Simulation summary

| crystal | symmetry | case | theory | remark | result | measured |
|---|---|---|---|---|---|---|
| B2 NbRu | Pm-3m | - | DFT (PBE) | - | lattice parameter a 3.174 angstrom; density 10.07 g/cc; mean nearest-neighbor separation 2.749 angstrom | a = 3.184 Å (diffraction) |
| Si₂GeN₄ | P2₁/m | - | GLLB-SC | - | direction-averaged hole mass m_h (harmonic mean) 1.246 m0 | - |
| NaO4I | F-43m | - | DFT (PBE) | - | calculated electronic band gap 1.94 eV | - |
| ilmenite-type LiNbO3 | R-3 | - | DFT (PBEsol) | - | lattice parameter a 5.193 angstrom; length of lattice vector c 14.16 angstrom; density 4.456 g/cc; mean nearest-neighbor separation 1.936 angstrom; shortest Li–neighbor distance in the first coordination shell 2.135 angstrom; maximum first-shell bond length around lithium 2.235 angstrom | a = 5.212, c = 14.356 Å (diffraction); LiNbO3 (trigonal, R3c): density 4.64 g/cm³ (X-ray density) |
| PbZnSe₂ | P3m1 | under 2 GPa | PET-OMAD-S (machine-learned potential) | - | V/N 27.7 Å^3/atom | - |
| La₃Al | Pm3̄m | at the lattice parameters of La₃In | MACE-MPA-0 (machine-learned potential) | - | polycrystalline longitudinal sound velocity 3.210 km/s; polycrystalline shear wave velocity 1.910 km/s; Θ_D (elastic) 196.9 K | unstrained La3Al (Pm-3m): Debye temperature 160 K (single crystal, calorimetric, T^3 term of the low-temperature heat capacity in 5 T) |
| CdCoF4 | Cmmm | on the lattice of MgCoF4 | PET-OMat-S (machine-learned potential) | without LO-TO splitting | highest Γ-point phonon frequency 604 cm^-1 | - |
| Nb₅P₆ | P6₃/mcm | - | optB88-vdW | doubtful: it includes the strain energy of another functional's geometry | formation energy -0.68 eV atom⁻¹ | - |
| PdPt₃Ni₄Si₈ | Pm | under 20 GPa | DFT (PBEsol) | - | lattice parameter a 7.639 angstrom; b-axis length 3.370 angstrom; length of lattice vector c 7.640 angstrom; density 9.746 g/cc; mean nearest-neighbor separation 2.277 angstrom; shortest Si–neighbor distance in the first coordination shell 2.205 angstrom | - |
| MnFeB₈ | P2/m | - | revPBE | - | largest atomic spin magnetic moment 0.557 μ_B | - |
| Ga5P2As2Sb | I-4m2 | - | DFT (PBEsol) | - | lowest ω_opt(Γ) (< 0 if imaginary) 50.91 cm^-1 | - |
| W₃Mo₂N₅ | P6̄m2 | - | PET-MAD-S 1.6 (machine-learned potential) | - | formation energy -0.30 eV atom⁻¹ | - |
| Nb₃MoN₄ | Pm3̄m | - | MACE-MPA-0 (machine-learned potential) | - | C11 581.0 GPa; C12 200.0 GPa; C44 -5.72 GPa | - |
| CuCdAsBr | - | free-standing 2D crystal, at the lattice parameters of CuZnAsBr | DFT (PBEsol) | - | density of states within about 0.2 eV of the Fermi energy 0.238 states/eV per atom | - |
| Pb₃Cd₂Se₅ | C2/m | (001) biaxial strain, ε_∥ = +2%, ε_⊥ = 0 | DFT (r2SCAN) | - | mean nearest-neighbor separation 2.892 angstrom; shortest Cd–neighbor distance in the first coordination shell 2.804 angstrom; maximum first-shell bond length around cadmium 3.098 angstrom | - |
| rock-salt HfN | Fm3̄m | - | TPSS | - | C44 118.3 GPa; VRH Poisson's ratio 0.257; polycrystalline longitudinal sound velocity 6.006 km/s; polycrystalline shear wave velocity 3.437 km/s; Θ_D (elastic) 502.3 K | C44 150 GPa (295 K, neutron scattering), Poisson's ratio 0.25 (cubic), Debye temperature 421 K (B1, calorimetric, computed per mole of metal atoms, not per mole of all atoms, low-temperature specific heat) |